DFT results

Formula, Space group, Case, Theory, Result, experimental value
BaMg2AuZn, I4mm, -, r2SCAN meta-GGA, lattice constant a 4.561 Å; lattice constant c 12.27 Å; density 5.835 g/cm³; mean distance to the nearest neighbour 2.932 Å, -
TiSi2C3, P63mc, -, r2SCAN meta-GGA, lattice constant a 3.145 Å; lattice constant c 15.75 Å; density 3.450 g/cm³; mean distance to the nearest neighbour 1.913 Å, -
Rb2MgI3Cl, Immm, -, r2SCAN meta-GGA, lattice constant a 4.995 Å; lattice constant b 5.827 Å; lattice constant c 18.72 Å; density 3.727 g/cm³; mean distance to the nearest neighbour 3.029 Å, -
HfTiN2O, I4mm, -0.8% biaxial strain in the (110) plane, r2SCAN meta-GGA, lattice constant a 3.876 Å; lattice constant c 10.32 Å; density 5.794 g/cm³; mean distance to the nearest neighbour 1.918 Å; shortest distance from O to its first shell of neighbours 1.776 Å; longest distance from O to its first shell of neighbours 1.956 Å, -
C54 titanium disilicide, Fddd, -, r2SCAN meta-GGA, lattice constant a 4.781 Å; lattice constant b 8.232 Å; lattice constant c 8.516 Å; density 4.123 g/cm³; mean distance to the nearest neighbour 2.528 Å; shortest distance from Ti to its first shell of neighbours 2.545 Å, "a = 4.8, b = 8.27, c = 8.55 Å (quoted from Rosenkranz and Frommeyer, on the paper's own axes), density 4.07 g/cm³"
nickel germanide, Pm-3m, -, r2SCAN meta-GGA, lattice constant a 2.936 Å; density 8.619 g/cm³; mean distance to the nearest neighbour 2.542 Å; mean distance from Ge to its 8 nearest neighbours 2.542 Å, -
Ru2CuAl3, Cmmm, at 7.5 GPa, r2SCAN meta-GGA, lattice constant a 4.077 Å; lattice constant b 12.33 Å; lattice constant c 3.018 Å; density 7.590 g/cm³; mean distance to the nearest neighbour 2.508 Å; shortest distance from Al to its first shell of neighbours 2.475 Å, -
GaAl4N5, Immm, -1.5% uniaxial strain along [010], r2SCAN meta-GGA, lattice constant a 2.894 Å; lattice constant b 4.013 Å; lattice constant c 14.48 Å; density 4.890 g/cm³; mean distance to the nearest neighbour 2.007 Å; shortest distance from Ga to its first shell of neighbours 2.007 Å, -
CoCuIn3, P3m1, +1% biaxial strain in the (11-20) plane, r2SCAN meta-GGA, lattice constant a 4.452 Å; lattice constant c 5.377 Å; density 8.478 g/cm³; mean distance to the nearest neighbour 2.635 Å; shortest distance from Cu to its first shell of neighbours 2.658 Å; longest distance from Cu to its first shell of neighbours 2.996 Å, -
Sn2PbSi, P3m1, -, r2SCAN meta-GGA, lattice constant a 4.490 Å; lattice constant c 14.91 Å; density 6.030 g/cm³; mean distance to the nearest neighbour 2.685 Å; shortest distance from Pb to its first shell of neighbours 2.737 Å; longest distance from Pb to its first shell of neighbours 2.910 Å, -
TiMo2Si2C5, R3m, -, r2SCAN meta-GGA, lattice constant a 3.169 Å; lattice constant c 40.69 Å; density 5.012 g/cm³; mean distance to the nearest neighbour 1.940 Å; shortest distance from Ti to its first shell of neighbours 1.975 Å; longest distance from Ti to its first shell of neighbours 2.115 Å, -
MgCN2, R-3m, +0.75% biaxial strain in the (0001) plane, HSE06 hybrid DFT, lattice constant a 3.295 Å; lattice constant c 14.07 Å; density 2.423 g/cm³; mean distance to the nearest neighbour 1.469 Å; shortest distance from N to its first shell of neighbours 1.222 Å; longest distance from N to its first shell of neighbours 1.222 Å, "unstrained MgCN2 (R-3m): a = 3.273, c = 14.128 Å (powder X-ray diffraction)"
Sc2GaN3, I4/mmm, -, HSE06 hybrid DFT, lattice constant a 3.140 Å; lattice constant c 13.16 Å; density 5.163 g/cm³; mean distance to the nearest neighbour 2.142 Å; shortest distance from Sc to its first shell of neighbours 2.140 Å; longest distance from Sc to its first shell of neighbours 2.295 Å, -
Fe2Sb, P4/nmm, -, r2SCAN meta-GGA, lattice constant a 4.017 Å; lattice constant c 6.048 Å; density 7.943 g/cm³; mean distance to the nearest neighbour 2.552 Å; mean distance from Sb to its 9 nearest neighbours 2.782 Å, -
titanium nitride bromide, R-3m, -, r2SCAN+D3(BJ), lattice constant a 3.428 Å; lattice constant c 28.39 Å; density 4.888 g/cm³; mean distance to the nearest neighbour 2.248 Å; mean distance from Ti to its 4 nearest neighbours 2.011 Å, -
SO2, P212121, at 4 GPa, r2SCAN+D3(BJ), lattice constant a 3.883 Å; lattice constant b 5.288 Å; lattice constant c 8.106 Å; density 2.557 g/cm³; mean distance to the nearest neighbour 1.442 Å; shortest distance from O to its first shell of neighbours 1.439 Å, SO2 (phase not stated) at ambient pressure: density 1.928 g/cm³ (82 K)